DFT results

| Compound | Symmetry | System | experiment | Functional | Remark | Result |
|---|---|---|---|---|---|---|
| skutterudite RhSb3 | - | - | formation enthalpy = -135.2 kJ/mol (powder, high-temperature direct synthesis calorimetry) | GGA-PBE | - | formation energy per atom -0.38 eV per atom |
| chalcopyrite ZnSnP2 | I-42d | - | bulk modulus = 69.4 GPa (chalcopyrite, 298 K) | r²SCAN | - | compression modulus 74 GPa |
| Tl3VS4 | I-43m | - | - | GGA-PBE | - | formation energy per atom -0.62 eV per atom |
| monoclinic WO2 | - | - | - | LDA | - | m_spin(W) 0.00 Bohr magnetons |
| Li3N | P6/mmm | on the r2SCAN structure | volume = 11.36 Å³/atom (diffraction) | AFQMC | in a supercell of 24 atoms, carried to the infinite crystal by the RPA | cell volume per atom 11.1 Å3/atom |
| Li3BO3 | P21/c | - | - | PBE0 | - | formation energy per atom -2.34 eV per atom |
| pseudobrookite Ti2MgO5 | - | - | Young's modulus = 250 GPa (298 K) | r2SCAN0 | - | shear modulus of a randomly oriented polycrystal 86.7 GPa; E_iso 226 GPa; orientation-averaged Poisson's ratio 0.304; stiffness matrix element C11 358 GPa; stiffness matrix element C12 168 GPa; stiffness matrix element C13 121 GPa |
| NaCrSi2O6 | C2/c | - | bulk modulus = 127.5 GPa (single crystal, single-crystal X-ray P-V data to 9.28 GPa) | GGA-PBE | - | compression modulus 118 GPa |
| rock-salt GdN | - | - | a = 4.99 Å (NaCl type) | PBE+D3 | - | lattice parameter a 4.938 Å |
| tetragonal scheelite BiVO4 | I41/a | - | BiVO4 (phase not stated): refractive index = 2.45 (at 670 nm, mean index) | GGA-PBEsol | of the electrons alone, at long wavelengths | refractive index 2.68; optical anisotropy Δn 0.224 |
| cubic FeNaCs2Cl6 | - | - | ordered moment = 3.4 μB (for Fe, 1.5 K, neutron powder diffraction) | r2SCAN+U+rVV10 | - | m_spin(Fe) 4.09 Bohr magnetons |
| skutterudite Ru4EuSb12 | - | - | a = 9.288 Å (single crystal, 296 K, single-crystal X-ray diffraction) | r2SCAN+rVV10 | - | lattice parameter a 9.304 Å |
| chalcopyrite GaAgS2 | I-42d | - | electronic permittivity = 5.7 (optical reflectivity) | HSE06+D3 | - | high-frequency relative permittivity 5.77 |
| B2 RhGa | Pm-3m | - | formation enthalpy = -146 kJ/mol (give or take 0.024, by direct synthesis calorimetry) | optB86b-vdW | - | formation energy per atom -0.66 eV per atom |
| AlI3 | P21/c | - | volume = 41.17 Å³/atom (diffraction) | GGA-PBEsol | - | cell volume per atom 41.8 Å3/atom |
| zinc-blende BAs | - | - | a = 4.78 Å (zincblende, 298 K) | SCAN | - | lattice parameter a 4.775 Å |
| Cs2CuCl4 | Pnma | - | volume = 32.88 Å³/atom (diffraction) | GGA-PBE | - | cell volume per atom 35.2 Å3/atom |
| Mn2BaSb2 | I4/mmm | - | - | r2SCAN+rVV10 | - | cell volume per atom 27.6 Å3/atom |
| tetragonal Mo2N | - | - | formation enthalpy = -81.89 kJ/mol (powder, 298 K, combustion calorimetry) | B3LYP | - | formation energy per atom -0.18 eV per atom |
| Hg3Cs2S4 | Ibam | - | - | r²SCAN | - | formation energy per atom -0.74 eV per atom |
| CePt | Cmcm | - | volume = 23.78 Å³/atom (diffraction) | LDA | - | cell volume per atom 22.0 Å3/atom |
| InSb2Se4Br | C2/m | at the r2SCAN+rVV10 geometry | band gap = 1.35 eV (UV-vis diffuse reflectance) | G0W0 from r2SCAN | - | theoretical energy gap 1.71 eV |
| bcc Li | - | - | shear modulus = 4 GPa (298 K, Hill average of elastic constants measured by nanoindentation), Young's modulus = 11.7 GPa (bcc), Poisson's ratio = 0.362, C11 = 13.3 GPa (298 K, EBSD-coupled nanoindentation), C12 = 11.3 GPa (single crystal) | r2SCAN+D3 | - | shear modulus of a randomly oriented polycrystal 4.60 GPa; E_iso 12.4 GPa; orientation-averaged Poisson's ratio 0.351; stiffness matrix element C11 15.0 GPa; stiffness matrix element C12 13.3 GPa; stiffness matrix element C13 13.3 GPa |
| α-alane (AlH3) | - | - | a = 4.449, c = 11.804 Å (α) | vdW-DF-cx | - | lattice parameter a 4.377 Å; unit-cell edge length c 11.838 Å |
| BiVO2(SeO3)2 | P21/c | - | - | SCAN | - | formation energy per atom -1.43 eV per atom |
| AlNa3F6 | P21/c | - | - | revPBE | - | theoretical Eg^dir 6.70 eV |
| catangasite (TaGa3Ca3Si2O14) | - | - | - | r²SCAN | of the electrons alone, at long wavelengths | optical anisotropy Δn 0.0672 |
| Ba | Im-3m | - | a = 5.025 Å (293 K) | BLYP | - | lattice parameter a 5.102 Å |
| cubic TiEuO3 | - | - | - | HSE06+D3 | of the electrons alone, at long wavelengths | refractive index 2.68; optical anisotropy Δn 0.000 |
| fluorite ZrO2 | - | - | ZrO2 (monoclinic, P21/c): highest zone-centre phonon = 753 cm⁻¹ (powder, Raman spectroscopy) | LDA | without LO-TO splitting | highest-frequency Γ mode without LO–TO splitting 581 cm⁻¹ |
| rock-salt UO | - | - | - | r²SCAN | - | theoretical energy gap 0.00 eV |
| chalcopyrite InCuTe2 | - | - | volume = 29.33 Å³/atom (diffraction) | BLYP | - | cell volume per atom 33.6 Å3/atom |